First-principles data

- cubic perovskite KPbBr3 in Pm-3m: SCAN cell volume per atom 41 Å³ per atom
- trigonal Co2CuW in P3m1, trigonal: PW91 (remark: doubtful: it includes the strain energy of another functional's geometry) ΔE_f 0.3 eV/atom
- trigonal Nb2W in P-3m1, trigonal: PW91 average DOS within approximately ±0.2 eV of the Fermi level 0.840 states/eV per atom
- MgZnO2 in R-3m, -3% biaxial strain in the (0001) plane: BLYP theoretical band gap E_g 2.6 eV [experiment: Mg0.5Zn0.5O (alloy): band gap 4.5 eV (film)]
- scheelite-type GeHfO4: DFT-PBEsol electron effective mass 0.73 m_e
- tetragonal O3PbTi: DFT-r2SCAN cell volume per atom 13 Å³ per atom [experiment: volume 12.66 Å³/atom (90 K, diffraction)]
- alpha-Zr in P63/mmc, hexagonal, [0001], [1-100] shear strain component = +1.12%: DFT-PBEsol (remark: without LO-TO splitting) highest-frequency Γ mode without LO–TO splitting 168 cm^-1
- tetragonal O4Sn3Zn in I4mm, tetragonal, +1% [001] uniaxial strain: r2SCAN+D3(BJ) electron effective mass 0.34 m_e
- trigonal Co2GeNi6Si3 in P3m1, trigonal: PET-OMat-S (machine-learned potential) single-crystal elastic constant C44 50.37 GPa, Poisson's ratio ν_H in the Hill approximation 0.374, v_L (polycrystal) 5.934 km s⁻¹, shear sound speed (polycrystalline) 2.659 km s⁻¹, Debye temperature derived from elastic moduli 400.4 K
- trigonal ordered Cd0.5Hg0.5Te in P3m1, trigonal, +0.5% [11-20] uniaxial strain: PET-OMAD-S (machine-learned potential) (remark: without LO-TO splitting) highest-frequency Γ mode without LO–TO splitting 142 cm^-1
- AlSe, nanosheet, same cell size and shape as GaSe: DFT (LDA) reciprocal of the direction-averaged inverse hole effective mass 2.425 m_e
- tetragonal ordered W0.5Mo0.5O3 in P4mm, tetragonal, (001) biaxial strain, ε = +1.2%: DFT-PBE mean biaxial stress (tension positive) 4.668 GPa
- AlSb: DFT-PBEsol arithmetic mean of the Voigt and Reuss shear moduli 28.74 GPa, isotropic Young's modulus in the Voigt–Reuss–Hill (VRH) scheme 73.18 GPa, single-crystal elastic constant C11 80.38 GPa, single-crystal elastic constant C12 40.55 GPa, single-crystal elastic constant C44 36.74 GPa [experiment: shear modulus 33 GPa (polycrystal, 298 K), Young's modulus 79.4 GPa (zincblende, isotropic polycrystal average), C11 87.7 GPa (single crystal, 300 K), C12 44.27 GPa (single crystal, 300 K), C44 41.55 GPa (sphalerite, 300 K, ultrasonic wave propagation)]
- cubic H3MnRb in Pm-3m, cubic: SevenNet-0 (machine-learned potential) ΔE_f 0.0 eV/atom
- rock-salt HLi: PBE+D3 cell volume per atom 7 Å³ per atom [experiment: volume 8.16 Å³/atom (diffraction)]
- trigonal Ga2SiTe in P3m1, trigonal, (0001) biaxial strain, ε = +1%: PET-OMat-S+D3(BJ) (machine-learned potential) cell volume per atom 26 Å³ per atom
- ScLuAl2Se6 in P21/c: rVV10 electron effective mass 1.24 m_e
- BaAl2ZrO6 in P4/mmm: DFT-PBEsol (remark: without LO-TO splitting) highest-frequency Γ mode without LO–TO splitting 848 cm^-1
- trigonal Hf2Se6Ta in P-3m1, trigonal: vdW-DF average DOS within approximately ±0.2 eV of the Fermi level 0.323 states/eV per atom
- cubic Au3Cu in Pm-3m, cubic, +2% [001] uniaxial strain: EAM (force field) (remark: without LO-TO splitting) highest-frequency Γ mode without LO–TO splitting 155 cm^-1
- tetragonal CHf2N2Nb in I4mm, tetragonal: DFT-PBE (remark: doubtful: it includes the strain energy of another functional's geometry) ΔE_f -1.4 eV/atom
- trigonal Mo2N3Nb in P-3m1, trigonal: PET-MAD-S 1.6 (machine-learned potential) ΔE_f -0.5 eV/atom
- orthorhombic FeS2: GW (G0W0@PBE) theoretical minimum direct band gap 1.032 eV
- InGaPAs in P3m1: PBE+SOC (remark: doubtful: it includes the strain energy of another functional's geometry) ΔE_f -0.3 eV/atom